RuSc<sub>6</sub>Se<sub>2</sub> [No. 189], pressure: 6 GPa | DFT-LDA | computed band-gap energy: 0.00 eV
L12 Fe<sub>3</sub>Ga, -1.5% [111] uniaxial strain | WC | density of states within about 0.2 eV of the Fermi energy: 0.502 states/eV per atom | mean Fermi speed: 2.756 10⁵ m/s | spin polarisation in the vicinity of the Fermi level: -17.08 % | largest single-site spin moment (m<sub>max</sub>): 2.330 μB; vs observed: unstrained Fe3Ga (Fm-3m): ordered moment 1.7 μB (for Fe)
potassium tetrachloroplumbate(II) (K<sub>2</sub>PbCl<sub>4</sub>) [No. 12] | PET-OMat-S (machine-learned potential) | lowest zone-center optical phonon frequency (negative if imaginary): 46.07 1/cm
Ge<sub>2</sub>Si<sub>2</sub>TiV [No. 22] | DFT-LDA | V/N: 13.7 Å^3/atom
Mn2Fe5Pd [P4mm] | MACE-MPA-0 (machine-learned potential) | C<sub>44</sub>: 103.2 GPa | Poisson's ratio (Voigt–Reuss–Hill average): 0.304 | longitudinal sound velocity v<sub>l</sub> (polycrystalline): 4.831 km s⁻¹ | isotropic aggregate V<sub>S</sub>: 2.563 km s⁻¹ | Debye temperature derived from elastic moduli: 368.3 K
Ca2Sc3S6 [C2/m] | v2-sregTM | computed band-gap energy: 0.00 eV
BiZnPTe [R-3m], on the lattice of YZnPTe | HSE06+D3(BJ) | computed band-gap energy: 0.68 eV
Ge<sub>3</sub>Ru<sub>4</sub>Ti [No. 139] | r²SCAN | V/N: 13.7 Å^3/atom
HI<sub>2</sub>Sc [No. 160], under +4.5% shear between [1-100] and [0001] | HSE06+D3 (remark: doubtful) | electron band mass: 1.00 m₀
Al<sub>8</sub>Ni<sub>3</sub>Rh<sub>3</sub>Ru<sub>2</sub> [No. 99] | HSE (remark: doubtful: it includes the strain energy of another functional's geometry) | ΔH<sub>f</sub>: -1.04 eV atom⁻¹
AsSc<sub>3</sub>Te<sub>4</sub>Zn [No. 1] | vdW-DF-cx | computed band-gap energy: 1.57 eV
Br<sub>3</sub>KYb [No. 221], (111) biaxial strain, ε<sub>∥</sub> = +1.5%, ε<sub>⊥</sub> = 0 | GGA-PBEsol (remark: 4f levels left out) | computed direct band gap: 4.078 eV
AlGd<sub>2</sub>Rh<sub>3</sub> [No. 166] | MACE-MPA-0 (machine-learned potential) | V/N: 18.4 Å^3/atom
FeRh3Al2 [P4/mmm], -2.4% biaxial strain in the (001) plane | GGA-PBEsol | total magnetic moment per atom: 0.65 μ_B/atom
Fe<sub>3</sub>Pt [No. 10] | EAM (force field) (remark: without LO-TO splitting) | highest optical phonon frequency at Γ: 331 1/cm
Au<sub>2</sub>O<sub>4</sub>Sc [No. 88] | SevenNet-l3i5 (machine-learned potential) | V/N: 12.3 Å^3/atom
Al<sub>2</sub>LaLuO<sub>6</sub> [No. 123] | r²SCAN0 | computed band-gap energy: 5.84 eV
BaHgNaSb [No. 216] | r²SCAN | Poisson's ratio (Voigt–Reuss–Hill average): 0.331 | longitudinal sound velocity v<sub>l</sub> (polycrystalline): 2.603 km s⁻¹ | isotropic aggregate V<sub>S</sub>: 1.310 km s⁻¹ | Debye temperature derived from elastic moduli: 136.8 K
CoIrScSi [No. 216] | r²SCAN | C<sub>12</sub>: 147.0 GPa | C<sub>44</sub>: 84.87 GPa | largest single-site spin moment (m<sub>max</sub>): 1.255 μB | Poisson's ratio (Voigt–Reuss–Hill average): 0.322 | longitudinal sound velocity v<sub>l</sub> (polycrystalline): 5.502 km s⁻¹ | isotropic aggregate V<sub>S</sub>: 2.818 km s⁻¹
LaNiO3 [R-3c], +3% biaxial strain in the (0001) plane, other dimensions held | r²SCAN+SOC | density of states within about 0.2 eV of the Fermi energy: 0.343 states/eV per atom | strain energy E<sub>s</sub>: 25.23 meV per atom | mean in-plane stress σ<sub>∥</sub> (positive = tensile): 11.38 GPa
CdMg<sub>2</sub>Se<sub>5</sub>Zn<sub>2</sub> [No. 119] | WC (remark: without LO-TO splitting) | highest optical phonon frequency at Γ: 340 1/cm
urea (CH4N2O) [P-421m], at 2 GPa | CHGNet 0.3.0+D3(BJ) (machine-learned potential) (remark: without LO-TO splitting) | highest optical phonon frequency at Γ: 3407 1/cm; vs observed: CH4N2O (P-421m): highest zone-centre phonon 3453 cm⁻¹ (film, FTIR transmission)
Ag<sub>2</sub>Al<sub>3</sub>Zn<sub>3</sub> [No. 155] | HSEsol (remark: without LO-TO splitting) | highest optical phonon frequency at Γ: 368 1/cm
CoGe<sub>2</sub>Ir [No. 4] | GGA-PBEsol | ΔH<sub>f</sub>: -0.24 eV atom⁻¹
MoNiRu<sub>2</sub> [No. 123] | BEEF-vdW | bulk elastic modulus: 262 GPa
BaO<sub>8</sub>Se<sub>2</sub>Sr [No. 164] | GGA-PBEsol | C<sub>33</sub>: 72.15 GPa | C<sub>44</sub>: 20.89 GPa | Poisson's ratio (Voigt–Reuss–Hill average): 0.353 | longitudinal sound velocity v<sub>l</sub> (polycrystalline): 4.242 km s⁻¹ | isotropic aggregate V<sub>S</sub>: 2.023 km s⁻¹ | Debye temperature derived from elastic moduli: 256.3 K
pyrite-type zinc dioxide, +3% axial strain along [111] at fixed cross-section | HSE06+BSE | E<sub>b</sub>^exc of the direct-exciton ground state: 1.037 eV | lowest dipole-allowed exciton energy: 3.421 eV | 589 nm refractive index with excitonic contributions included: 1.925
Hg<sub>3</sub>S<sub>2</sub>Te<sub>2</sub>Zn [No. 156], +1.2% (0001) biaxial strain | SevenNet-l3i5+D3(BJ) (machine-learned potential) | strain energy E<sub>s</sub>: 1.687 meV per atom | mean in-plane stress σ<sub>∥</sub> (positive = tensile): 0.785 GPa
Mg2ZnSn3O6 [Cm] | GGA-PBEsol | electron band mass: 0.30 m₀
Al2PN [Amm2] | rev-vdW-DF2 | V/N: 15.2 Å^3/atom
BiGaSe<sub>2</sub>Te [No. 156], +1.6% (0001) biaxial strain | r²SCAN+D3(BJ) | computed band-gap energy: 0.00 eV
AgPdSn<sub>6</sub> [No. 148] | GGA-PBEsol | V/N: 24.3 Å^3/atom